ordered MoS₀.₂₅Se₁.₇₅ in Pm, uniaxial strain ε = +2% along [100]
functional: rVV10
mean electron mass: 0.80 m_e

NiCuAl4 in P4/mmm
functional: SevenNet-l3i5 (machine-learned potential)
remark: without LO-TO splitting
top optical phonon: 389 cm-1

FePt₂Ni₅ in P4/mmm
functional: LDA
density of states within about 0.2 eV of the Fermi level: 1.308 states/eV per atom
spin polarisation near the Fermi level: -54.27 %
largest spin moment on one atom: 2.851 μB

ordered HfSn₀.₅Ge₀.₅O₄ in Immm, at a pressure of 5 GPa
functional: PBEsol
lattice constant a: 6.219 Å
lattice constant b: 6.609 Å
lattice constant c: 6.655 Å
density: 8.212 g/cm³
mean distance to the nearest neighbour: 1.958 Å
shortest distance from Sn to its first shell of neighbours: 1.996 Å

B2 AuZn in Pm-3m
functional: PBEsol
remark: without LO-TO splitting
top optical phonon: 143 cm-1

NiAs-type TiAs
functional: PET-MAD-S 1.6 (machine-learned potential)
lowest optical phonon at the zone centre (negative if imaginary): 187.8 cm⁻¹

B1 AgBr
functional: PET-OMAD-S (machine-learned potential)
shear modulus (Hill average): 9.37 GPa
Young's modulus (Hill average): 26.48 GPa
elastic constant C11: 74.31 GPa
elastic constant C12: 38.92 GPa
elastic constant C44: 5.94 GPa
Poisson's ratio (Hill average): 0.413
experiment: shear modulus 8.89 GPa (rock salt, 298 K, Hill average of single-crystal constants, ultrasonic pulse), Young's modulus 24.7 GPa, C11 56.1 GPa (NaCl type, single crystal, 300 K, adiabatic), C12 33.8 GPa (single crystal, 293 K, ultrasonic), C44 7.2 GPa (single crystal, 293 K, ultrasonic), Poisson's ratio 0.401 (treated as isotropic solid)

Si₄C in Cm, (0001) biaxial strain, ε_∥ = +1%, ε_⊥ = 0
functional: GFN1-xTB (tight binding)
energy relative to the unstrained cell: 2.535 meV/atom
mean in-plane stress, positive in tension: 2.349 GPa

rock-salt AlAs in Fm3̄m
functional: RPBE
density of states within about 0.2 eV of the Fermi level: 0.426 states/eV per atom
mean Fermi velocity: 7.303 10⁵ m/s

BaPbTi₂O₆ in Imm2, (001) biaxial strain, ε = -0.5%
functional: PET-MAD-S 1.6 (machine-learned potential)
volume: 13 Å³/atom

NiCu₂Al₃ in P4/mmm
functional: PBEsol
volume: 12 Å³/atom

ScHO₂ in Cmc2₁
functional: HSE06
computed band gap: 6.2 eV

ordered Sn₀.₅Ge₀.₂₅Si₀.₂₅O₂ in Cmm2
functional: MACE-MPA-0 (machine-learned potential)
shear modulus (Hill average): 115.8 GPa
Young's modulus (Hill average): 291.2 GPa
Poisson's ratio (Hill average): 0.257
longitudinal speed of sound in a polycrystal: 7.635 km/s
transverse speed of sound in a polycrystal: 4.367 km/s
elastic Debye temperature: 657.2 K

Li₉P₂N in R3̄m, (101̄0) biaxial strain, ε = +3%
functional: PBEsol
lattice constant c: 13.69 Å
density: 1.117 g/cm³
mean distance to the nearest neighbour: 2.210 Å
shortest distance from Li to its first shell of neighbours: 1.941 Å
longest distance from Li to its first shell of neighbours: 2.699 Å
strain normal to the (10-10) plane: -0.709 %

Ga3ScO6 in R-3, R-3 order with 29% unlike pairs
functional: r2SCAN
energy of formation: -2.5 eV/atom

Zn₇Cu₃ in C2
functional: PET-OMat-S (machine-learned potential)
lowest optical phonon at the zone centre (negative if imaginary): 85.59 cm⁻¹

Si₃Sb₄ in I4̄3d
functional: PET-MAD-S 1.6 (machine-learned potential)
volume: 28 Å³/atom

ordered Zr₀.₈Ti₀.₂N in C2/m, (001) biaxial strain, ε_∥ = +3%, ε_⊥ = 0
functional: PET-OMat-S (machine-learned potential)
energy relative to the unstrained cell: 34.18 meV/atom
mean in-plane stress, positive in tension: 14.54 GPa

Na4FeGaO5 in Cmcm
functional: r2SCAN
net moment: 0.0 μB/atom

ZrSe2 in P-3m1
functional: PBE+D3(BJ)
elastic constant C44: 15.06 GPa
Poisson's ratio (Hill average): 0.203

NiSi in Pmmn, at a pressure of 12 GPa
functional: MACE-MPA-0 (machine-learned potential)
remark: doubtful: it relaxed to a cell whose proportions differ from the given one's by over 8%; without LO-TO splitting
top optical phonon: 381 cm-1
experiment: NiSi (Pnma): highest zone-centre phonon 398 cm⁻¹ (film, Raman scattering at room temperature)

MgZn₂S₃ in Cc, sheared by +5.4% between the [001] and [010] axes
functional: PBEsol
hole mass (harmonic mean over directions): 0.445 m_e

h-BN in P63/mmc, +0.75% biaxial strain in the (0001) plane
functional: HSE06@PBE
computed smallest direct gap: 4.747 eV
experiment: BN (hexagonal (layered), P63/mmc): smallest direct gap 6.42 eV (film, 300 K, photocurrent excitation spectroscopy)

RbTl₂CrF₆ in Fm3̄m
functional: r2SCAN
net moment: 0.3 μB/atom

ordered Sc₀.₂₅In₀.₅Ga₀.₂₅N in Cm
functional: r2SCAN
remark: doubtful: it includes the strain energy of another functional's geometry
energy of formation: -0.7 eV/atom

Sn₃ZnO₄ in Fmm2
functional: r²SCAN+D3(BJ)-ATM
volume: 17 Å³/atom

Ag₅PS₄Cl₂ in Amm2, uniaxial strain ε = +2% along [001]
functional: r2SCAN
volume: 22 Å³/atom
experiment: unstrained Ag5PS4Cl2 (Amm2): volume 21.53 Å³/atom (diffraction)

NiFe in R3̄m
functional: PBE
density of states within about 0.2 eV of the Fermi level: 0.842 states/eV per atom
mean Fermi velocity: 3.687 10⁵ m/s
spin polarisation near the Fermi level: -53.88 %
largest spin moment on one atom: 2.496 μB
experiment: NiFe (alloy, Fm-3m): ordered moment 2.6 μB (for Fe, neutron diffuse scattering)

CuPt-type In₀.₅Ga₀.₅As
functional: LDA
lowest optical phonon at the zone centre (negative if imaginary): 47.23 cm⁻¹

Mg₃S₂Se in I4̄m2
functional: PBEsol
bulk modulus: 55 GPa

ordered NiP₀.₅As₀.₅ in Amm2, ordering with Amm2 symmetry, 39% of pairs unlike
functional: PBEsol
volume: 13 Å³/atom

HfN in F-43m, +1% biaxial strain in the (110) plane
functional: PBEsol
volume: 15 Å³/atom
experiment: unstrained HfN (Fm-3m): volume 11.53 Å³/atom (diffraction)